rhombohedral O3 Te1(21-31) surface in R-3c, no. 167
functional: r²SCAN
ionization energy: 6.34 eV

trigonal C1 Hf1 In1 Nb1(0001) surface in P-3m1, no. 164
functional: r²SCAN
surface formation energy: 1.96 J/m²

Y-124 (Ba<sub>2</sub>YCu<sub>4</sub>O<sub>8</sub>)
functional: r²SCAN
bulk modulus B<sub>0</sub>: 119 GPa
measured: bulk modulus = 120 GPa (adiabatic)

triclinic Co4 Fe7 Ga1(1-20) surface in P-1, no. 2
functional: r²SCAN
surface formation energy: 2.39 J/m²

cubic Ba1 Bi1 O6 Sr1 Y1 in F-43m, no. 216
functional: r²SCAN
magnetic moment per atom: 0.00 μB per atom

RhGe in Pnma
functional: r²SCAN
E<sub>f</sub>: -0.56 eV per atom
measured: formation enthalpy = -113.8 kJ/mol, or -0.5897 eV/atom (direct synthesis calorimetry)

tetragonal Mg4 Mn1 Se1 Te4 in I-4, no. 82
functional: HSE06
cell volume per atom: 31.9 Å^3/atom

Cu2MgSiS4 in Pmn21
functional: HSE06
theoretical bandgap energy: 3.07 eV
measured: band gap = 3.2 eV (powder, UV/Vis/NIR diffuse reflectance)

trigonal Ba1 Ca2 N2 in P-3m1, no. 164
functional: HSE06
theoretical minimum direct band gap: 2.08 eV

monoclinic O2 Ti5(112) surface in C2/c, no. 15
functional: r²SCAN
surface formation energy: 1.99 J/m²

orthorhombic CaTiO<sub>3</sub>(120) surface in Pnma, no. 62
functional: r²SCAN
surface formation energy: 1.26 J/m²

NbSe4 in P4/mcc
functional: r²SCAN
bulk modulus B<sub>0</sub>: 56 GPa

orthorhombic B1 O3 Y1 in Cmcm, no. 63
functional: r²SCAN
E<sub>f</sub>: -3.38 eV per atom

orthorhombic Br1 Sb1 Se1 in Pnma, no. 62
functional: diffusion Monte Carlo on cohesion (with LDA's fixed nodes)
E<sub>coh</sub> (DMC): 2.66 eV per atom

hexagonal La2O3 in P-3m1
functional: derived from r²SCAN and from the RPA on formation and cohesion (on r²SCAN's orbitals)
formation energy difference (RPA − DFT): 0.08 eV per atom

monoclinic Sb1 Se3 Te1 in P2<sub>1</sub>/m, no. 11
functional: vdW-DF-cx
theoretical bandgap energy: 0.00 eV

Sc4P3Te in P63/mmc
functional: derived from r²SCAN and from the RPA on the volume (on r²SCAN's orbitals)
relative shrinkage in the random-phase approximation (RPA): 1.0 %

Cu2CoO4 in Fd-3m
functional: r²SCAN+U
theoretical bandgap energy: 0.00 eV

orthorhombic B1 P1 Si2 in Pmm2, no. 25
functional: HSE06
theoretical minimum direct band gap: 0.86 eV

Rb2TcCl6 in Fm-3m
functional: HSE06
theoretical minimum direct band gap: 3.31 eV

rhombohedral S in R-3, no. 148
functional: AFQMC on cohesion (against r²SCAN+rVV10)
AFQMC correction to E<sub>coh</sub>: -0.05 eV per atom

hexagonal Ga3 Sb3 Ti10(10-10) surface in P-62m, no. 189
functional: r²SCAN
surface formation energy: 1.67 J/m²

orthorhombic Fe1 Na1 O2 in Pna2<sub>1</sub>, no. 33, transition: Néel
functional: r²SCAN+U linear response
mean-field Néel temperature T_N from linear-response theory: 1097 K
Curie-Weiss temperature from linear response: -1054 K
linear-response magnon bandwidth W: 121 meV
magnon velocity v<sub>m</sub> calculated by the linear-response method: 36.3 km/s

monoclinic Cu1 Mn1 P2 Se6 in C2, no. 5
functional: r²SCAN+rVV10
E<sub>f</sub>: -0.32 eV per atom